Task: estimate the r²SCAN result for PrSmThAl4 [Imm2, #44].
Answer: heat of formation -0.4 eV per atom

Task: estimate the r²SCAN result for θ-TaN [P-6m2, #187].
Answer: net magnetic moment μ 0.0 μB/atom

Task: estimate the vdW-DF-cx result for Cs2SnO2 [P2_1/m, #11].
Answer: cell volume per atom 28 A^3/atom

Task: estimate the r²SCAN+U result for LiCrGeO4 [Pmc2_1, #26].
Answer: heat of formation -2.2 eV per atom

Task: estimate the r²SCAN result for Hf2ZrBe4H [Imm2, #44].
Answer: computed E_gap 0.0 eV

Q: What does r²SCAN give for the (211) surface of Ta2B [I4/mcm, #140]?
A: The vacuum work function is 4.5 eV.

Task: estimate the HSE (32% exact exchange) result for Ge-doped Al39Ga9N48.
Answer: ΔE vs. unstrained binaries 6 meV per cation

Q: What does r²SCAN give for monazite-type BiPO4 [P21/c]?
A: The mass density is 6.79 g/cm^3, the energy relative to the most stable decomposition products is -88 meV atom⁻¹ and the cohesive energy Ec is 4.93 eV per atom.
In experiments on BiPO4 (P21/m), the density is 6.323 g/cm³.

Task: estimate the r²SCAN+rVV10 result for LiGeBO4 [I-4, #82].
Answer: m*_DOS,e 0.58 m_0, lightest principal electron mass 0.54 m_0, heaviest principal electron mass 0.62 m_0, interband spacing to the next-higher band at the electron band edge 2.89 eV, hole density-of-states effective mass 13.74 m_0 and hole effective mass in the lightest direction 3.76 m_0

Task: estimate the r²SCAN result for K4Li6O5 [I4/mmm].
Answer: mass density 2.56 g/cm^3, energy relative to the most stable decomposition products 31 meV atom⁻¹ and cohesive energy Ec 3.43 eV per atom

Task: estimate the r²SCAN result for Fe2TaSi [Fm-3m, #225].
Answer: net magnetic moment μ 0.0 μB/atom

Task: estimate the r²SCAN+rVV10 result for TlYS2 [R-3m, #166].
Answer: net magnetic moment μ 0.0 μB/atom

Task: estimate the r²SCAN+U result for NaVTeO6 [P-42_1m, #113].
Answer: mass density 4.70 g/cm^3 and energy relative to the most stable decomposition products 73 meV atom⁻¹

Q: What does optB86b-vdW give for TaTeSe4 [Cmc2_1, #36]?
A: The layer exfoliation energy is 20.7 meV/Å².

Task: estimate the GGA-PBEsol result for 20 um 2H-BP with 3E15/cm3 doping.
Answer: energy relative to the constituent binaries 7.2 meV atom⁻¹

Task: estimate the r²SCAN+rVV10 result for FeHf2Te2 [R3m, #160].
Answer: cell volume per atom 25 A^3/atom

Task: estimate the HSE result for Mg2ZnO3 [P-3m1, #164].
Answer: computed E_gap 5.0 eV

Q: What does r²SCAN give for Li3OCl [Pm-3m]?
A: The hole polaron level above the VBM is 2.15 eV and the self-trapping energy for holes is 0.79 eV.

Q: What does LDA give for the TiN/2.9 nm HfO2/0.4 nm SiO2 gate stack with a capping plane containing 1 Al and 1 Y and a contact plane containing 1 Pt?
A: The Vth is 0.161 V, the log10 of the gate leakage current density is -6.45 A/cm², the channel sheet carrier density is 8.93 10¹²/cm², the effective work function (EWF) is 4.37 eV and the separation work is 7.55 J m-2.

Task: estimate the r²SCAN+rVV10 result for Be(OH)2 [P-4m2].
Answer: net magnetic moment μ 0.0 μB/atom

Q: What does PBEsol give for Al2O3: α-Al2O3 with 1 C and 1 N added, and 1 Al and 2 O removed, structure f437fa?
A: The ΔE vs. initial structure is -0.46 eV.

Q: What does r²SCAN+rVV10 give for half-Heusler VRuSb?
A: The cell volume per atom is 18 A^3/atom.

Task: estimate the r²SCAN+rVV10 result for SrLa2Rh3Si3 [Pmmn].
Answer: energy relative to the most stable decomposition products 48 meV atom⁻¹ and D(EF) 0.37 per eV per atom

Q: What does HSE (33% exact exchange) defect energies in mass action give for GaP:Be ([Be] = 10^17.2 cm⁻³, growth temperature 800 °C, anion share 0.35)?
A: The log10 of the free hole concentration p in cm⁻³ is 17.17 and the solute supersaturation Δμ is -0.713 eV.

Task: estimate the the study of a defect (r²SCAN, against HSE06's band edges, with one trapped carrier's self-interaction removed) result for an interstitial H atom in Ca3SbAs [Pnma, #62].
Answer: defect formation energy for a midgap Fermi level, minimized over the allowed atomic chemical potentials 0.25 eV

Task: estimate the GGA-PBE result for the (110) surface of Th5GeS4 [I4/mmm].
Answer: vacuum work function 2.7 eV

Q: What does r²SCAN give for NiAuSb2 [P-3m1]?
A: The heat of formation is -0.1 eV per atom.

Task: estimate the r²SCAN+rVV10 result for orthorhombic CsPbBr3.
Answer: cell volume per atom 39 A^3/atom
Experiment gives CsPbBr3 (Pnma) a volume of 39.83 Å³/atom (diffraction).

Task: estimate the r²SCAN+rVV10 result for KAs2F7 [P2_1/c, #14].
Answer: net magnetic moment μ 0.0 μB/atom

Task: estimate the r²SCAN result for YNi4Ga2 [P4_2/mnm, #136].
Answer: net magnetic moment μ 0.0 μB/atom

Q: What does r²SCAN give for Rh3CuSn2 [C2/m, #12]?
A: The net magnetic moment μ is 0.0 μB/atom.

Q: What does r²SCAN+D4 give for Y2Ge3Cl12 [P-3, #147]?
A: The mass density is 2.89 g/cm^3 and the energy relative to the most stable decomposition products is 83 meV atom⁻¹.